1. Ca3V2O8 (C2/m): r2SCAN formation energy per atom -3.1 eV per atom; vs measured: Ca3V2O8 (R3c): formation enthalpy -3780 kJ/mol (298 K, thermochemical tables)
2. Ca3Al2O6 (#166): r2SCAN+rVV10 formation energy per atom -3.2 eV per atom; vs measured: Ca3Al2O6 (Pa-3): formation enthalpy -3600 kJ/mol, or -3.392 eV/atom (298 K)
3. La4Zn3O9 (#62): r2SCAN0 formation energy per atom -2.9 eV per atom
4. BiInSeS2 (#62): vdW-DF-cx formation energy per atom -0.5 eV per atom
5. perovskite CaZrS3: r2SCAN formation energy per atom -2.0 eV per atom
6. AlGeO3 (P-31m): HSEsol formation energy per atom -2.4 eV per atom
7. Ba2ZnP2 (#72): r2SCAN+rVV10 formation energy per atom -1.1 eV per atom
8. AlSb (#194): r2SCAN+rVV10 formation energy per atom 0.0 eV per atom; vs measured: AlSb (F-43m): formation enthalpy -50.4 kJ/mol (298 K, tabulated standard enthalpy)